First-principles data

| formula | symmetry | system | method | remark | result | observed |
|---|---|---|---|---|---|---|
| MgHfO₃ | C2/m | - | MACE-MPA-0 (machine-learned potential) | - | Debye temperature from elastic constants 403.6 K | - |
| TiFeSb (110) | F-43m | 8.3 Å thick film | BLYP | - | WF 3.45 eV | - |
| GaP (110) | - | 11.7 Å thick film | MS2 | doubtful: it includes the strain energy of another functional's geometry | γ_surf 0.88 J/m² | surface energy = 1.5 J/m² (single crystal, (110) face, indentation bend fracture) |
| GePb₂ (100) | I-4m2 | 4.7 Å thick film | PW91 | doubtful: it includes the strain energy of another functional's geometry | γ_surf 0.23 J/m² | - |
| TaRuSb | F-43m | neutral antimony-on-tantalum antisite defect, periodic cell with 24 atoms | PBEsol | - | theoretical maximum gap around the Fermi energy 0.292 eV; theoretical occupied-unoccupied gap 0.292 eV | - |
| WTe₂ | Pmn2₁ | chlorine replacing tellurium (site 3 of 4), sublattice concentration 1/16 | optB88-vdW | - | average DOS within approximately ±0.4 eV of the Fermi level 0.294 states/eV per atom | - |
| MgSc₄In₂HfO₁₂ | C2 | - | PBE | - | calculated density 4.595 g cm⁻³; avg. NN distance r_NN 2.015 Å; cell parameter a 11.73 Å; b lattice parameter 9.225 Å; cell parameter along the c axis 5.839 Å; interaxial angle β in the conventional cell 113.1 deg | - |
| vacancy-ordered double perovskite Cs₂HfCl₆ | - | sulfur replacing chlorine, sublattice concentration 1/24 | HSE06 | doubtful: the cells may be in different spin or electronic states, so their differences needn't come from the stated change | theoretical maximum gap around the Fermi energy 2.688 eV; theoretical occupied-unoccupied gap 1.726 eV | undoped Cs2HfCl6 (Fm-3m): optical gap = 5.6 eV (powder, photoluminescence excitation maximum of the intrinsic 375 nm emission) |
| TiMoC2 | R-3m | (11-20) surface, 4.5 Å film | r2SCAN | - | avg. NN distance r_NN 2.094 Å; distance between the top and bottom atomic planes of the slab 3.111 Å; closest atom–atom distance 2.042 Å | - |
| HfNi₃ | P6₃/mmc | antimony replacing hafnium, sublattice concentration 1/6 | PBE | - | cell parameter a 5.277 Å; cell parameter along the c axis 4.295 Å; average distance from the dopant site to its 12 nearest neighbors 2.657 Å; relative change in volume per atom 0.131 % | - |
| ordered Mg₀.₄Zn₀.₆S | Cm | neutral zinc-on-magnesium antisite defect (site 2 of 2), 30 atoms per supercell, pure elements as reference | PBE+D3 | doubtful: it includes the strain energy of another functional's geometry | formation energy E_f 1.32 eV | - |
| B2 HfRu (110) | - | 6.8 Å thick film | PBEsol | - | avg. NN distance r_NN 2.719 Å; distance between the top and bottom atomic planes of the slab 4.522 Å; closest atom–atom distance 2.668 Å | - |